First-principles data

Calculations on the Fe2DySiC(110) surface (space group No. 63) with r²SCAN yield an electron work function of 2.9 eV.

With r²SCAN, we obtain for the (100) surface of Hf2TaN4 (space group Fd-3m) a γ_surf of 1.6 J/m^2.

With r2SCAN+rVV10, we obtain for a (101) slab of Bi3InSn2Se8 (bismuth indium tin selenide) (space group No. 12) a γ_surf of 0.4 J/m^2.

With r²SCAN, we obtain for V_O⁰ in olivine-type ScLiSiO4 a total magnetic moment difference (cell with one vacancy minus perfect cell) of 0.00 μ_B.

Calculations on a (111) slab of Li-Sc-Os compound LiSc2Os (space group No. 225) with r2SCAN+rVV10 yield a γ_surf of 1.5 J/m^2.

Calculations on Nb2O3 (niobium oxide) (space group No. 182) with r²SCAN yield a formation energy of -2.5 eV/atom.

With r²SCAN, we obtain for a (11-1) slab of Mo5C2 (molybdenum carbide) (space group No. 15) a γ_surf of 2.9 J/m^2.

With r²SCAN, we obtain for interstitial C in Fe3Ga2 (space group R-3m) a C binding energy (one added atom) of -1.13 eV, a volume change on inserting one C atom of 6.6 Å³ and a net spin moment change of the simulation cell after inserting one carbon atom of -1.86 μ_B.

With r²SCAN, we obtain for ilmenite-type SnMnO3 a V/N of 12 Å3/atom. In experiments on it, the volume is 12.02 Å³/atom (diffraction).

Calculations on Ba4Ir2O9 (space group P-3m1) with r²SCAN yield a shear modulus G of 51 GPa and a modulus of elasticity of 129 GPa.

Calculations on the ordered In0.5Ga0.5N(210) surface (space group No. 33) with r²SCAN yield a γ_surf of 1.7 J/m^2.

Calculations on the (123) surface of Ag2ZnGeTe4 (space group I-4) with r²SCAN (remark: may be polar) yield a γ_surf of 0.4 J/m^2.

With r2SCAN+rVV10, we obtain for the Nb-Pt compound Nb2Pt3 (space group No. 71) a density of 16.11 g/cm3, an energy relative to the most stable decomposition products of 23 meV atom⁻¹, a cohesive energy of 7.11 eV/atom and a DOS at E_F of 0.55 per eV per atom.

With r²SCAN, we obtain for a (010) slab of Fe-Co-Ni compound FeCo4Ni8 (space group No. 12) an electron work function of 4.7 eV.

Calculations on MgAs4 (magnesium arsenide) (space group No. 92) with r2SCAN+rVV10 yield a V/N of 23 Å3/atom. Experimentally, it has a volume of 22.91 Å³/atom (diffraction).

Calculations on Pd12Cu6Ga (space group R-3) with r²SCAN yield a density of 10.89 g/cm3, an energy relative to the most stable decomposition products of 33 meV atom⁻¹, a cohesive energy of 4.13 eV/atom and a DOS at E_F of 0.65 per eV per atom.